Computed values

[PBE] alpha-cesium chloride (Pm-3m, No. 221), +0.75% biaxial strain in the (001) plane (remark: without LO-TO splitting): maximum zone-center phonon frequency (no LO-TO splitting) = 71 cm-1; vs lab value: CsCl (Pm-3m): highest zone-centre phonon = 101 cm⁻¹ (film, far-infrared transmission)
[PBE+D3(BJ)] WPF (P-6m2, No. 187), at 3 GPa: unit cell dimension a = 2.794 Å, length of lattice vector c = 12.49 Å, ρ_calc = 9.195 g/cm3, average nearest-neighbor distance = 2.407 Å, d_min(P–first shell) = 2.516 Å, maximum distance from P to its first-shell neighbors = 2.794 Å
[PBEsol] Zn2STe (P-4m2), -1% biaxial strain in the (001) plane: energy relative to the unstrained structure = 1.440 meV/atom, average in-plane stress (tensile positive) = -0.815 GPa
[PBEsol] GeSiN2O (Cm): CBM effective mass = 0.45 m0
[r2SCAN] GeSi5N8 (Pm), -1.2% biaxial strain in the (100) plane (remark: without LO-TO splitting): maximum zone-center phonon frequency (no LO-TO splitting) = 1081 cm-1
[optB88-vdW] ordered Hg0.5Zn0.5Se (P3m1, No. 156) (remark: doubtful): stiffness matrix element C44 = 12.71 GPa, isotropic Poisson ratio (VRH) = 0.393, longitudinal sound velocity v_l (polycrystalline) = 3.382 km/s, transverse elastic wave velocity in the polycrystal = 1.420 km/s, Debye temperature from elastic constants = 160.4 K
[PBEsol] Fe3Co2Mn (P-3m1), +1% biaxial strain in the (10-10) plane: density of states N(E) averaged over approximately E_F ± 0.2 eV = 0.953 states/eV per atom, spin polarisation near the Fermi level = 36.07 %, largest single-site spin moment (m_max) = 2.648 μ_B, energy relative to the unstrained structure = 2.645 meV/atom, average in-plane stress (tensile positive) = 3.731 GPa
[PBEsol] InGa2N3 (P3m1, No. 156): orientationally averaged effective hole mass (harmonic average) = 0.208 m0
[WC] InScO3 (P63/mmc, No. 194), -0.5% biaxial strain in the (0001) plane: computed lowest direct band-gap energy E_dir = 2.363 eV
[LDA] Cs2PtC2 (P-3m1, No. 164): mean atomic volume = 26.9 Å3/atom; vs lab value: volume = 28.71 Å³/atom (diffraction)
[RPBE] Zr2CSn MAX phase (P63/mmc, No. 194), +0.75% biaxial strain in the (0001) plane: density of states N(E) averaged over approximately E_F ± 0.2 eV = 0.389 states/eV per atom
[WC] ZrNbN2 (I41/amd, No. 141), +1% biaxial strain in the (001) plane (remark: doubtful: it includes the strain energy of another functional's geometry): energy relative to the unstrained structure = -1.426 meV/atom
[MACE-MPA-0 (machine-learned potential)] Ga2Al3Sb4As (Imm2, No. 44): G_Hill = 26.23 GPa, isotropic Young's modulus in the Voigt–Reuss–Hill (VRH) scheme = 67.72 GPa, isotropic Poisson ratio (VRH) = 0.291, calculated Vickers hardness (empirical relation) = 3.961 GPa, longitudinal sound velocity v_l (polycrystalline) = 4.406 km/s, transverse elastic wave velocity in the polycrystal = 2.393 km/s
[PBE+U] Sr2FeAs2O8 (C2/m, No. 12): largest single-site spin moment (m_max) = 3.750 μ_B
[PBE+U] Gd3Al2P4 (C2/c): largest single-site spin moment (m_max) = 6.990 μ_B
[PBE0@PBE] perovskite-type RbNbO3 (Amm2): computed lowest direct band-gap energy E_dir = 5.504 eV
[r2SCAN] NiAs-type chromium(II) selenide (remark: not the ground state): density of states N(E) averaged over approximately E_F ± 0.2 eV = 0.341 states/eV per atom, mean Fermi speed = 3.470 10⁵ m/s, spin polarisation near the Fermi level = 98.19 %, largest single-site spin moment (m_max) = 3.889 μ_B; vs lab value: ordered moment = 2.9 μB (powder, for Cr, in the basal plane, neutron diffraction)
[PBE+D3(BJ)] Sb2GaP2As (P3m1, No. 156), on the lattice of In2GaP2As: density of states N(E) averaged over approximately E_F ± 0.2 eV = 0.485 states/eV per atom
[r2SCAN] SnGeSi2O8 (Immm), +1% uniaxial strain along [100]: CBM effective mass = 0.32 m0
[rSCAN] Hf2Cr3CN4 (R-3m, No. 166), on the lattice of Hf2Ti3CN4: density of states N(E) averaged over approximately E_F ± 0.2 eV = 0.206 states/eV per atom, spin polarisation near the Fermi level = 25.75 %, largest single-site spin moment (m_max) = 2.922 μ_B
[PBE] MnFePtPd (P4mm, No. 99), on the lattice of MnFePtNi: computed band gap = 0.00 eV
[LDA] Ga4PN3 (P-43m, No. 215): lowest zone-centre optic mode frequency (negative when imaginary) = 154.2 cm-1
[PBEsol] Co2PtNi (C2/m, No. 12), +1.2% biaxial strain in the (001) plane: unit cell dimension a = 8.536 Å, b-axis lattice constant = 2.624 Å, length of lattice vector c = 4.326 Å, ρ_calc = 12.99 g/cm3, average nearest-neighbor distance = 2.486 Å, d_min(Co–first shell) = 2.443 Å
[PBEsol] LuAlO3 (LuAP) (R32, No. 155), on the lattice of GaAlO3: average nearest-neighbor distance = 1.873 Å, mean distance d_avg of the 6 nearest atoms from the Lu site = 2.081 Å
[r2SCAN] LaBiAl2O6 (I-42m, No. 121), at 1.5 GPa: orientationally averaged effective hole mass (harmonic average) = 1.220 m0
[PBEsol] ordered Sn0.375Si0.125Ge0.5 (P-43m, No. 215): density of states N(E) averaged over approximately E_F ± 0.2 eV = 0.043 states/eV per atom
[PBE+D3(BJ)+SOC] Mg2Bi (P6/mmm, No. 191): computed band gap = 0.00 eV
[PBEsol] PtNiRu2 (C2/m, No. 12), on the lattice of PtNiCu2: density of states N(E) averaged over approximately E_F ± 0.2 eV = 1.251 states/eV per atom, mean Fermi speed = 3.405 10⁵ m/s, intraband plasma frequency ω_p (isotropic average) = 6.762 eV, (ρλ)_avg over directions = 5.146 10⁻¹⁶ Ω m²
[LDA] NaGaF4 (R-3m, No. 166): enthalpy of formation = -2.78 eV per atom
[PBE+D4] cubic perovskite cesium cadmium fluoride (remark: without LO-TO splitting): maximum zone-center phonon frequency (no LO-TO splitting) = 358 cm-1
[PET-OMat-S (machine-learned potential)] Mo2RuN3 (P-6m2, No. 187): mean atomic volume = 10.3 Å3/atom
[PET-MAD-S 1.6 (machine-learned potential)] CdHg2SeTe2 (P3m1): G_Hill = 10.50 GPa, isotropic Young's modulus in the Voigt–Reuss–Hill (VRH) scheme = 28.99 GPa, stiffness matrix element C11 = 61.32 GPa, stiffness matrix element C12 = 31.39 GPa, stiffness matrix element C13 = 27.29 GPa, stiffness matrix element C33 = 68.55 GPa